crystal, space group, case, functional, remark, result, measured
Ba2PbF6, Immm, -, N12, -, me* 1.04 m0, -
ScCrO4, I41/amd, "(110) slab, 9.5 Å thick", DFT (r2SCAN), -, highest spin moment of any atom 1.476 μB, -
RuNi4, I4/m, -, optB88-vdW, -, electronic density of states near the Fermi level (within about 0.4 eV) 1.611 states/eV per atom, -
BaCu2SnS4, P3121, "Br replacing S (site 1 of 2), 1 out of 12", hybrid DFT (HSE06), "doubtful: a hybrid seldom loses a moment, so this one has probably kept a false state from its start", calculated largest energy gap near the Fermi level 0.831 eV; calculated energy gap between occupied and unoccupied states 0.000 eV; net spin magnetization integrated over the cell 0.000 μB; highest spin moment of any atom 0.000 μB, "undoped BaCu2SnS4 (P3121): band gap 1.96 eV (powder, 295 K, diffuse reflectance)"